DFT results

We ran LAK on tetragonal Pd$_2$PtSn (P4/mmm) (-4.5% (001) biaxial strain) and found that its DOS within ~0.2 eV of E$_F$ is 0.187 states/eV per atom, its mean magnitude of the group velocity on the Fermi surface is 3.573 10⁵ m/s, its energy difference ΔE with respect to the unstrained lattice is 56.76 meV per atom and its average in-plane normal stress (+ tensile, − compressive) is -13.22 GPa. We ran DFT (PBEsol) on cubic BaSrFeTaO$_6$ (F$\bar{4}$3m) (remark: not the ground state) and found that its polycrystalline longitudinal sound velocity is 6.018 km s⁻¹, its isotropic aggregate V$_S$ is 3.270 km s⁻¹ and its elastic Debye temperature θ$_D$ is 464.2 K. We ran DFT (r2SCAN) on tetragonal CoCu$_5$ (P4/mmm) (uniaxial strain ε = +2.25% along [001]) and found that its cell volume per atom is 11.4 Å3/atom. When orthorhombic V$_4$C$_3$ (Cmmm) is calculated with hybrid DFT (HSE06), the calculated band-gap energy is 0.00 eV. When rhombohedral Te$_2$Se (R3m) (-2.4% (0001) biaxial strain) is calculated with HSE06+D3(BJ), the calculated lowest direct band-gap energy E$_{dir}$ is 1.079 eV. When triclinic SrCuAgSiSSe$_3$ (P1) is calculated with DFT (PBEsol) (remark: without LO-TO splitting), the top zone-centre optical mode is 482 cm^-1. We ran r2SCAN+rVV10 on monoclinic ZrSeTe (C2/m) (uniaxial strain ε = +0.8% along [100]) (remark: without LO-TO splitting) and found that its top zone-centre optical mode is 237 cm^-1. When orthorhombic AlW$_2$Ti (Imm2) is calculated with SOGGA, the DOS within ~0.4 eV of E$_F$ is 0.693 states/eV per atom. We ran hybrid DFT (HSE06) on M'-type GdTaO$_4$ (+1% (001) biaxial strain) and found that its calculated band-gap energy is 5.75 eV. We ran mBEEF on tetragonal YV$_2$Ge$_2$ (I4/mmm) and found that its formation energy from the elements is -0.60 eV/atom. When hexagonal LiBC (P$\bar{6}$m2) is calculated with PET-OMat-S (machine-learned potential), the formation energy from the elements is -0.42 eV/atom. We ran DFT (r2SCAN) on monoclinic BiInS$_3$ (P2$_1$/m) (-0.8% (010) biaxial strain) and found that its unit-cell parameter a is 6.553 angstrom, its b-axis lattice constant is 3.914 angstrom, its density is 5.464 g/cm^3, its mean NN distance is 2.640 angstrom, its smallest first-neighbour distance of indium is 2.615 angstrom and its longest In bond length in the first coordination shell is 2.707 angstrom. We ran SevenNet-l3i5 (machine-learned potential) on triclinic K$_6$B$_2$Sb$_2$AsP (P1) and found that its isotropic aggregate V$_S$ is 1.326 km s⁻¹ and its elastic Debye temperature θ$_D$ is 137.5 K. When NbTa7 (P4/mmm) is calculated with DFT (PBEsol), the lowest optical phonon frequency at Γ (imaginary shown as negative) is 94.75 cm^-1. When monoclinic Sr$_4$PN$_3$ (Cm) is calculated with DFT (r2SCAN), the mean nearest-neighbour distance of N is 1.684 angstrom and the mean nearest-neighbour distance of P is 2.921 angstrom. When orthorhombic BaPtAlSn$_2$ (Imm2) is calculated with DFT (PBEsol), the DOS within ~0.2 eV of E$_F$ is 0.325 states/eV per atom, the Hill-averaged shear modulus G$_H$ is 29.11 GPa, the E$_{Hill}$ is 76.93 GPa, the isotropic Poisson ratio (VRH) is 0.322, the polycrystalline longitudinal sound velocity is 3.714 km s⁻¹ and the isotropic aggregate V$_S$ is 1.905 km s⁻¹. When Ba2Zn4Bi3P (C222) (+3% biaxial strain in the (001) plane) is calculated with DFT (PBEsol) (remark: doubtful), the DOS within ~0.2 eV of E$_F$ is 0.247 states/eV per atom and the energy difference ΔE with respect to the unstrained lattice is 12.68 meV per atom. As measured, PdSe2 (orthorhombic puckered pentagonal layered, Pbca) at ambient pressure has a highest zone-centre phonon of 271.5 cm⁻¹ (300 K, Raman). We ran r2SCAN+D3(BJ) on 1T-PdSe$_2$ (under 4 GPa pressure) (remark: without LO-TO splitting) and found that its top zone-centre optical mode is 237 cm^-1. We ran DFT (PBEsol) on SrMg5P4 (P-3m1) and found that its elastic modulus C$_{13}$ is 31.58 GPa, its elastic modulus C$_{33}$ is 102.7 GPa, its elastic modulus C$_{44}$ is 38.22 GPa, its isotropic Poisson ratio (VRH) is 0.262, its polycrystalline longitudinal sound velocity is 6.361 km s⁻¹ and its isotropic aggregate V$_S$ is 3.611 km s⁻¹. We ran hybrid DFT (HSE06) on LaZnSi (P63/mmc) and found that its DOS within ~0.2 eV of E$_F$ is 0.535 states/eV per atom, its Hill-averaged shear modulus G$_H$ is 62.46 GPa, its E$_{Hill}$ is 148.6 GPa, its elastic modulus C$_{11}$ is 179.6 GPa, its elastic modulus C$_{12}$ is 40.37 GPa and its elastic modulus C$_{13}$ is 40.80 GPa. We ran r2SCAN+rVV10 on ScInZn2Rh2O8 (C2/m) and found that its cell volume per atom is 11.5 Å3/atom. When half-Heusler TaPtGa (uniaxial strain ε = -1% along [110]) is calculated with DFT (r2SCAN), the energy difference ΔE with respect to the unstrained lattice is 1.249 meV per atom and the uniaxial stress σ (positive in tension) is -2.141 GPa. When cubic Sc$_4$Cu$_3$Ag (Im$\bar{3}$m) is calculated with DFT (PBEsol), the bulk modulus is 96 GPa. When V10CrMo (C2/m) is calculated with r2SCAN+rVV10, the calculated band-gap energy is 0.00 eV. When tetragonal Ga$_2$AlBN$_4$ (P$\bar{4}$2m) is calculated with hybrid DFT (HSE06), the calculated lowest direct band-gap energy E$_{dir}$ is 4.332 eV and the directionally averaged hole effective mass (harmonic mean) is 0.609 mₑ. When rhombohedral ordered Mg$_{0.2}$Zn$_{0.8}$S (R3m) is calculated with rev-vdW-DF2, the electron band mass is 0.18 mₑ. We ran DFT (PBEsol) on tetragonal Sc$_2$CoAg (P4/mmm) (under 1.5 GPa pressure) and found that its cell volume per atom is 16.7 Å3/atom. When trigonal ordered GeS$_{1.5}$Se$_{0.5}$ (P$\bar{3}$m1) is calculated with HSE06+D3(BJ), the electron band mass is 0.35 mₑ. When AgCuCdSnS4 (I-4) is calculated with PET-OMat-S (machine-learned potential), the elastic modulus C$_{44}$ is 27.04 GPa, the maximum zone-centre vibrational frequency of the computational cell is 298.7 cm^-1, the isotropic Poisson ratio (VRH) is 0.348, the polycrystalline longitudinal sound velocity is 4.163 km s⁻¹, the isotropic aggregate V$_S$ is 2.009 km s⁻¹ and the elastic Debye temperature θ$_D$ is 235.1 K. We ran DFT (PBEsol) on monoclinic LuBrI$_2$ (P2$_1$/m) and found that its Hill-averaged shear modulus G$_H$ is 6.46 GPa, its E$_{Hill}$ is 15.73 GPa, its isotropic Poisson ratio (VRH) is 0.217, its polycrystalline longitudinal sound velocity is 1.765 km s⁻¹ and its isotropic aggregate V$_S$ is 1.061 km s⁻¹. We ran DFT (PBEsol) on trigonal Ca$_3$Au$_2$ (P$\bar{3}$m1) and found that its lowest optical phonon frequency at Γ (imaginary shown as negative) is 58.73 cm^-1, its phonon-limited in-plane resistivity ρ$_{ab}$ at room temperature is 37.28 uOhm cm, its phonon-limited resistivity along the c axis at room temperature is 27.26 uOhm cm, its e-ph coupling constant is 0.427 and its conduction-electron mean free path at room temperature is 6.565 nm. We ran GFN1-xTB (tight binding) on In2AlGa3As4P2 (Cm) and found that its cell volume per atom is 23.7 Å3/atom.